Task: estimate the r2SCAN meta-GGA result for monoclinic ordered Al0.75In0.25N (space group Cm, monoclinic) (uniaxial strain ε = +0.75% along [010]).
Answer: theoretical band gap Eg 2.8 eV

Q: What does revPBE give for normal spinel Ga2CoO4 (uniaxial strain ε = +1% along [110])?
A: The net magnetization is 0.0 μB per atom.

Q: What does DFT (PBE) give for YNbO4 (space group P21/c) (-1.2% uniaxial strain along [001]) (remark: doubtful: the differences between the cells may be largely numerical noise or rounding)?
A: The orientationally averaged effective hole mass (harmonic average) is 4.870 m_e.

Task: estimate the DFT (PBE) result for hexagonal WN (space group P-6m2, hexagonal).
Answer: unit-cell edge length a 2.864 angstrom, lattice parameter c 2.904 angstrom, theoretical density 15.92 g/cm³ and mean nearest-neighbour distance 2.201 angstrom
Experiment gives it a = 2.893, c = 2.826 Å (hexagonal, WC type (Bh), possibly oxygen-containing) and a density of 15940 kg/m³, or 15.94 g/cm³ (hexagonal).

Q: What does DFT-LDA give for monoclinic GeSi3C3Sn (space group Pm, monoclinic) (under 5 GPa)?
A: The average DOS within approximately ±0.2 eV of the Fermi level is 0.106 states/eV per atom.

Q: What does revPBE give for orthorhombic Sn8CuAu (space group C222, orthorhombic)?
A: The average DOS within approximately ±0.2 eV of the Fermi level is 0.444 states/eV per atom.

Q: What does DFT (PBEsol) give for tetragonal NiCuCa2O6 (space group P4/mmm, tetragonal)?
A: The volume per atom is 10 Å3/atom.

Q: What does DFT (PBE) give for trigonal NiPtTe2 (space group P-3m1, trigonal) (uniaxial strain ε = -0.75% along [1-100])?
A: The volume per atom is 20 Å3/atom.

Task: estimate the DFT (PBEsol) result for orthorhombic Sn2Au2CuAg (space group Cmcm, orthorhombic) (+1.2% biaxial strain parallel to (001)).
Answer: volume per atom 19 Å3/atom

Q: What does DFT (PBEsol) give for Sr3ZrHf2O9 (space group P4/mmm)?
A: The theoretical density is 6.798 g/cm³, the mean nearest-neighbour distance is 2.225 angstrom, the unit-cell edge length a is 4.114 angstrom, the lattice parameter c is 12.34 angstrom and the mean bond length between the Sr site and its 12 nearest neighbours is 2.909 angstrom.

Task: estimate the HSE06@PBE result for TlAlF4 (space group I4/mcm) (+1.5% biaxial strain in the (110) plane).
Answer: theoretical smallest valence-to-conduction band gap at the same k-point 5.367 eV

Q: What does MACE-MPA-0 (machine-learned potential) give for hexagonal ZrHf5N6 (space group P-6m2, hexagonal)?
A: The heat of formation is -1.8 eV/atom.

Task: estimate the DFT (PBEsol) result for orthorhombic W3V (space group Cmmm, orthorhombic) (+0.8% biaxial strain parallel to (010)) (remark: without LO-TO splitting).
Answer: ω_max(Γ) 267 cm-1

Task: estimate the PBEsol+D3 result for chalcopyrite In0.5Ga0.5P (space group I-42d, tetragonal) ((001)-plane biaxial strain: +3%, cell clamped out of plane).
Answer: theoretical smallest valence-to-conduction band gap at the same k-point 0.647 eV
As measured, unstrained In0.5Ga0.5P (alloy, F-43m) has a band gap of 1.9 eV (298 K, direct, random alloy (disordered Ga/In)).

Task: estimate the MACE-MPA-0 (machine-learned potential) result for monoclinic V2AgLiCs4O8 (space group Cm, monoclinic) (uniaxial strain ε = +3% along [100]).
Answer: volume per atom 21 Å3/atom

Q: What does DFT (PBEsol) give for Heusler SnMnNi2 ((111)-plane biaxial strain: -2.25%, cell clamped out of plane)?
A: The average DOS within approximately ±0.2 eV of the Fermi level is 0.648 states/eV per atom, the average vF is 4.355 10⁵ m/s, the spin polarisation of the electronic states near the Fermi level is -30.22 %, the largest on-site spin moment is 3.380 μ_B, the strain energy is 17.71 meV per atom and the direction-averaged in-plane stress σip (positive for tension) is -9.888 GPa.

Task: estimate the AM05 result for cubic PtSi (space group Pm-3m, cubic) (remark: doubtful: it includes the strain energy of another functional's geometry).
Answer: E − E(Pnma) 422.3 meV per atom

Task: estimate the PET-OMat-S (machine-learned potential) result for delafossite InCuO2 (space group R-3m, rhombohedral) (remark: without LO-TO splitting).
Answer: ω_max(Γ) 627 cm-1
Experimentally, it has a highest zone-centre phonon of 678 cm⁻¹ (3-layer polytype, powder, Raman).

Q: What does DFT (PBEsol) give for orthorhombic GaAuPAs (space group Pmm2, orthorhombic)?
A: The heat of formation is 0.0 eV/atom.

Task: estimate the revTPSS result for monoclinic NiCoRu2Si8 (space group Cm, monoclinic) (uniaxial strain ε = -2% along [001]).
Answer: average DOS within approximately ±0.4 eV of the Fermi level 0.292 states/eV per atom

Q: What does PBE+U give for tetragonal VTiBa2O6 (space group P4/mmm, tetragonal)?
A: The average DOS within approximately ±0.2 eV of the Fermi level is 0.150 states/eV per atom, the spin polarisation of the electronic states near the Fermi level is 100 % and the largest on-site spin moment is 1.145 μ_B.

Task: estimate the WC result for orthorhombic GaIn2PAs2 (space group Immm, orthorhombic).
Answer: theoretical band gap Eg 0.0 eV

Q: What does r2SCAN meta-GGA give for trigonal Cu2SrSb2 (space group P-3m1, trigonal)?
A: The average DOS within approximately ±0.2 eV of the Fermi level is 0.463 states/eV per atom.

Q: What does HSEsol give for trigonal ordered In0.5Ga0.5Sb (space group P3m1, trigonal)?
A: The theoretical band gap Eg is 0.0 eV.
In experiments on In0.5Ga0.5Sb (alloy, F-43m), the band gap is 0.34 eV.

Task: estimate the DFT-LDA result for orthorhombic AlAgOSe (space group Pmm2, orthorhombic) (under 2 GPa).
Answer: average DOS within approximately ±0.2 eV of the Fermi level 0.306 states/eV per atom and average vF 5.032 10⁵ m/s

Task: estimate the DFT (PBE) result for SnSi5Ge6 (space group C2) (-2% biaxial strain in the (010) plane).
Answer: average electron effective mass 0.27 m_e

Task: estimate the PET-OMat-S (machine-learned potential) result for orthorhombic CuCoNb (space group Imma, orthorhombic) (uniaxial strain ε = +1.2% along [001]).
Answer: volume per atom 13 Å3/atom

Q: What does SCAN give for rhombohedral BiNbLi2O6 (space group R-3, rhombohedral) (+0.75% biaxial strain parallel to (0001))?
A: The orientationally averaged effective hole mass (harmonic average) is 2.143 m_e.

Task: estimate the PBE+U result for K2FeS2O6 (space group C2/m).
Answer: unit-cell edge length a 9.433 angstrom, b-axis lattice constant 5.453 angstrom, lattice parameter c 6.979 angstrom and β (conventional cell) 116.9 deg

Q: What does MACE-MPA-0 (machine-learned potential) give for rhombohedral AlScY2N4 (space group R-3m, rhombohedral)?
A: The compression modulus is 186 GPa.

Task: estimate the DFT (PBEsol) result for β-quartz GeO2 (space group P6222) (at 12 GPa) (remark: doubtful).
Answer: lattice parameter c 6.168 angstrom, mean nearest-neighbour distance 1.711 angstrom, minimum distance from O to its nearest neighbors 1.711 angstrom and distance from O to its farthest first-shell neighbor 1.711 angstrom

Q: What does LAK give for trigonal ordered ReSe0.5Te1.5 (space group P3m1, trigonal)?
A: The net magnetization is 0.3 μB per atom.